Benchmark for NaLiCO3 (P1)

Volume
- calculated, r2SCAN: 10.66 Å³/atom
- lab: 10.78 Å³/atom (295 K, diffraction)